r2SCAN run on GeSn₂ (space group P3m1), uniaxial strain ε = +3% along [0001] (remark: without LO-TO splitting) finished: highest zone-center phonon frequency = 217 cm⁻¹
HSE06 run on Ta₄RhAu₃ (space group I4/mmm) (remark: without LO-TO splitting) finished: highest zone-center phonon frequency = 198 cm⁻¹
r2SCAN run on alpha-B (space group R-3m) finished: lattice constant a = 4.899 Å, lattice constant c = 12.51 Å, density = 2.485 g/cm³, mean distance to the nearest neighbour = 1.720 Å [expt.: a = 4.908, c = 12.567 Å (α-rhombohedral, hexagonal cell); B (rhombohedral, R-3m): density = 2.4 g/cm³]
PBEsol run on Lu2RhNi3 (space group R-3m) finished: density of states within about 0.2 eV of the Fermi level = 0.926 states/eV per atom, shear modulus (Hill average) = 59.54 GPa, Young's modulus (Hill average) = 158.5 GPa, elastic constant C11 = 241.3 GPa, elastic constant C12 = 122.4 GPa, elastic constant C13 = 108.1 GPa
LDA run on Au2Al3 (space group P-3m1) finished: density of states within about 0.2 eV of the Fermi level = 0.279 states/eV per atom, elastic constant C11 = 175.6 GPa, elastic constant C12 = 127.5 GPa, elastic constant C13 = 80.79 GPa, elastic constant C33 = 149.9 GPa, elastic constant C44 = 21.26 GPa
r²SCAN+SOC run on tetragonal AgInSe₂ (remark: doubtful: it includes the strain energy of another functional's geometry) finished: formation energy = -0.53 eV per atom [expt.: formation enthalpy = -241.8 kJ/mol, or -0.6265 eV/atom]
r²SCAN+D3(BJ) run on GaP (space group P4₂/mnm) finished: highest zone-centre vibration of the computed cell = 405.9 cm⁻¹
HSE06 run on In₂Ga₂N₃Sb (space group R3m), pressure: 16 GPa finished: calculated band gap = 0.00 eV
DD-r²SCANH run on CdZn₃S₃Te (space group P3m1), uniaxial strain ε = +0.75% along [11̄00] finished: calculated band gap = 1.55 eV
evGW0@r²SCAN run on LaYO3 (space group P21/m) finished: calculated smallest direct gap = 4.078 eV
PET-MAD-S 1.6 (machine-learned potential) run on θ-Al2O3 (space group C2/m), +2% biaxial strain in the (001) plane finished: volume = 9.7 Å³ per atom [expt.: unstrained Al2O3 (C2/m): volume = 9.37 Å³/atom (diffraction)]
r2SCAN run on Na3WO3F3 (space group R3), -1.2% uniaxial strain along [0001] finished: mean transverse strain = 0.299 %
PBEsol run on W₆SiAs (space group Pm3̄), same cell size and shape as V₆SiAs finished: electron-phonon coupling constant λ = 0.441, electrons' mean free path at 300 K = 9.128 nm
HSE06 run on NbPtAg4 (space group F-43m) finished: volume = 17.2 Å³ per atom
M06-SX run on Ti2Si3C5 (space group Imm2) finished: calculated band gap = 1.75 eV
PBE0 run on LuZn₂SbSO₅ (space group P1) finished: calculated band gap = 3.45 eV
WC run on MgCuZn (space group Pm) finished: density of states within about 0.2 eV of the Fermi level = 0.232 states/eV per atom
LDA run on TiAs (space group P6̄m2), biaxially strained by -3% in the (0001) plane, cell otherwise fixed finished: lowest optical phonon at the zone centre (negative if imaginary) = 276.4 cm⁻¹
r²SCAN+SOC run on Mg₂ScAg (space group F4̄3m) finished: density of states within about 0.2 eV of the Fermi level = 0.547 states/eV per atom, mean Fermi velocity = 4.315 10⁵ m/s
HSE06 run on B₃Al₂As₄Sb (space group R3m) finished: transverse speed of sound in a polycrystal = 3.832 km/s, elastic Debye temperature = 480.8 K
HSE06 run on ScPd₂Ga (space group P4/mmm) finished: lowest optical phonon at the zone centre (negative if imaginary) = 91.77 cm⁻¹
PET-OMAD-S (machine-learned potential) run on Sn₂HfSiO₈ (space group Cmmm) finished: volume = 11.0 Å³ per atom
r2SCAN run on BeZn₃Se₄ (space group I4̄2m) finished: calculated smallest direct gap = 2.466 eV
r²SCAN+D3(BJ) run on TaWSe₃Te (space group P3m1), applied [0001]–[11̄00] shear of +4.5% finished: density of states within about 0.2 eV of the Fermi level = 0.488 states/eV per atom, energy relative to the unstrained cell = 1.531 meV/atom, shear stress = 0.348 GPa
r2SCAN run on Mn₂RhB₂ (space group Cmmm) finished: lattice constant a = 2.976 Å, lattice constant b = 10.94 Å, lattice constant c = 3.075 Å, density = 7.775 g/cm³, mean distance to the nearest neighbour = 2.057 Å
PET-OMat-S (machine-learned potential) run on Li₂MgZnBi₂ (space group P4̄m2) finished: lowest optical phonon at the zone centre (negative if imaginary) = 38.34 cm⁻¹
LDA run on CrB-type ScSi, -3% strain along the [010] axis, no transverse cell relaxation (remark: without LO-TO splitting) finished: highest zone-center phonon frequency = 424 cm⁻¹
WC run on B2NAs (space group Pmn21) finished: density of states within about 0.2 eV of the Fermi level = 0.038 states/eV per atom
MACE-MPA-0 (machine-learned potential) run on Ta2Pb2CGe3 (space group Pmm2) (remark: without LO-TO splitting) finished: highest zone-center phonon frequency = 574 cm⁻¹
HSE06 run on LuTl₂InCl₆ (space group R3) finished: elastic Debye temperature = 97.87 K
r²SCAN+D3(BJ) run on 1T-PtSe2 (space group P-3m1) finished: volume = 21.0 Å³ per atom [expt.: volume = 20.18 Å³/atom (diffraction)]
PBEsol run on Pb₃As₄ (space group P4̄3m) finished: lowest optical phonon at the zone centre (negative if imaginary) = 38.57 cm⁻¹